Simulation summary

We ran HSE06+BSE on AgNCO [R-3] (at 4 GPa) and found that its binding energy E_b of the lowest-energy direct exciton is 0.845 eV, its excitation energy of the lowest-lying bright excitonic state is 3.615 eV and its n at 589 nm including e–h interaction is 2.122.
When MgAs2O6 [P-31m] is calculated with r2SCAN (remark: without LO-TO splitting), the ω_max(Γ) is 757 cm^-1.
We ran HSE06 on RbK3S2 [P-4m2] and found that its softest optical mode frequency at q = 0 (negative if unstable) is 63.79 cm^-1.
We ran HSE06 on Pb4MgSe5 [R-3m] (remark: doubtful: it includes the strain energy of another functional's geometry) and found that its E_f is -0.74 eV per atom.
We ran r2SCAN on zircon-type yttrium orthovanadate (under biaxial strain of -1.5% in the (001) plane) (remark: without LO-TO splitting) and found that its ω_max(Γ) is 933 cm^-1. When unstrained YVO4 (I41/amd) is measured, the highest zone-centre phonon is 891.1 cm⁻¹ (Raman).
When AgCuCdSnSe4 [I-4] is calculated with PET-OMat-S (machine-learned potential), the elastic stiffness coefficient c44 is 23.85 GPa, the ν_VRH is 0.346, the longitudinal wave speed c_L in a polycrystal is 3.591 km/s, the aggregate shear-wave velocity V_S is 1.742 km/s and the θ_D from elastic constants is 194.2 K.
We ran r2SCAN on Ga4SbAsBi2 [I-4] and found that its atomic volume is 28.7 Å³ per atom.
We ran r2SCAN on KNaCdS2 [P2/c] (with the lattice vectors of KAgCdS2) and found that its mean nearest-neighbour distance is 2.640 angstrom and its mean bond length between the Na site and its 2 nearest neighbours is 2.482 angstrom.
When NaLaVO4 [P4/nmm] (-0.75% axial strain in the [001] direction) is calculated with HSE06 (remark: not the ground state), the atomic volume is 12.7 Å³ per atom.
When Sr3CaO4 [Pm-3m] (+1% uniaxial strain along [001]) is calculated with PBEsol, the softest optical mode frequency at q = 0 (negative if unstable) is -48.91 cm^-1.
We ran PBEsol on Mg2Hg2ZnTe5 [R3m] and found that its bulk modulus K is 40 GPa.
When Zr4TiCu [P4/mmm] is calculated with PBEsol (remark: without LO-TO splitting), the ω_max(Γ) is 215 cm^-1.
We ran LDA on GaAl6P7 [R3m] and found that its atomic volume is 20.0 Å³ per atom.
When WTiSiGe [Pmm2] is calculated with r2SCAN, the E_f is -0.18 eV per atom.
We ran HSE06 on W5Ag [Cmmm] (+1% biaxial strain in the (001) plane) and found that its atomic volume is 16.3 Å³ per atom.
When ZrPSe [Immm] is calculated with PET-OMat-S (machine-learned potential), the bulk modulus K is 100 GPa.
When Tl2O2ClI [Pmm2] (+3.6% biaxial strain in the (001) plane, other dimensions held) is calculated with HSE06+D3(BJ), the calculated direct band gap is 0.850 eV, the strain-induced change in total energy is 23.47 meV atom⁻¹ and the ⟨σ_∥⟩ (tension positive) is 4.544 GPa.
When Zn3NF3 [Pm-3m] is calculated with r2SCAN, the atomic volume is 11.0 Å³ per atom.
When CdSnTe2 [R-3m] is calculated with r2SCAN, the ab-plane ρ × λ is 62.02 10⁻¹⁶ Ω m² and the ρ_0λ along c is 56.31 10⁻¹⁶ Ω m².
We ran HSE06+D3(BJ) on Ag2TeBr6 [R-3] (with the lattice vectors of Ag2TeCl6) and found that its calculated bandgap is 2.56 eV.
When LaPtGa3 [I4mm] is calculated with PET-OMAD-S (machine-learned potential) (remark: without LO-TO splitting), the ω_max(Γ) is 224 cm^-1.
When NbRhSn [F-43m] is calculated with r2SCAN, the calculated density is 8.899 g cm⁻³, the mean nearest-neighbour distance is 2.671 angstrom, the unit-cell parameter a is 6.169 angstrom and the mean bond length between the Nb site and its 4 nearest neighbours is 2.671 angstrom. In the lab, NbRhSn (F-43m) shows a density of 9.06 g/cm³ (AgAsMg type, powder, X-ray density) and a = 6.132 Å (MgAgAs type).
When Ta2V2WMo [P4mm] is calculated with r2SCAN, the atomic volume is 15.6 Å³ per atom.
When delta-WN [P-6m2] (+0.75% shear strain between [0001] and [1-100]) is calculated with HSE06, the calculated bandgap is 0.00 eV.